Crystal  Space group  Functional  Remark  Atomic volume [Å³/atom]  measured
zvyagintsevite (Pd3Pb)  -  PBE+D3  -  17  volume 16.16 Å³/atom (diffraction)
triiron aluminide  Fm-3m, cubic  BEEF-vdW  -  12  -
thallium selenoiodide  P4/mnc, tetragonal  AM05  -  39  volume 37.04 Å³/atom (diffraction)
CsCl-type TmCd  Pm-3m  AM05  -  24  volume 24.21 Å³/atom (diffraction)
L12-ordered CoPt3  -  HSE06+D3  -  14  volume 14.06 Å³/atom (diffraction)
Pb2Nb2O3(SeO3)4  C2/c, monoclinic  rVV10  -  16  volume 15.45 Å³/atom (293 K, diffraction)
SnNb2O6  C2/c  r²SCAN+D4  -  13  volume 12.87 Å³/atom (diffraction)
H-phase Ti2CS  -  r²SCAN+D3  -  12  volume 12.49 Å³/atom (diffraction)
diaspore (AlO(OH))  Pnma  BEEF-vdW  -  8  volume 7.38 Å³/atom (diffraction)
KYbSiS4  P2_1, monoclinic  HSEsol  -  24  volume 24.10 Å³/atom (298 K, diffraction)
magnesium aluminate spinel  Fd-3m, cubic  vdW-DF3-opt2  -  10  volume 9.42 Å³/atom (diffraction)
hexagonal close-packed magnesium  -  BEEF-vdW  -  23  volume 23.79 Å³/atom (diffraction)
Ba3Gd2P4S16  Pbcn, orthorhombic  BLYP  -  28  volume 24.87 Å³/atom (293 K, diffraction)
europium oxysulfate  C2/c, monoclinic  BLYP  -  13  volume 12.36 Å³/atom (diffraction)
orthorhombic CuGeO3  Pmma  r²SCAN+rVV10  -  12  volume 11.98 Å³/atom (diffraction)
ytterbium(II) chloride  Pbca, orthorhombic  PBE+D3  -  24  volume 25.61 Å³/atom (diffraction)
B2 RuGa  -  r²SCAN0  -  13  volume 13.64 Å³/atom (diffraction)
sodium ferrite  Pna2_1, orthorhombic  r²SCAN+D4  -  14  volume 13.60 Å³/atom (diffraction)
La2O2(SO4)  C2/c  MS2  -  14  -
layered perovskite strontium orthotitanate  -  AM05  -  13  volume 13.58 Å³/atom (diffraction)
α-lithium metaborate  -  vdW-DF3-opt2  -  9  volume 9.26 Å³/atom (diffraction)
Na2IrO3  C2/m  HSE06  -  11  -
neodymium orthoferrite (NdFeO3)  -  BLYP  -  13  volume 11.82 Å³/atom (293 K, diffraction)
Tl2Hg3Se4  C2/c, monoclinic  BLYP  it relaxed far from the starting structure  45  volume 27.26 Å³/atom (293 K, diffraction)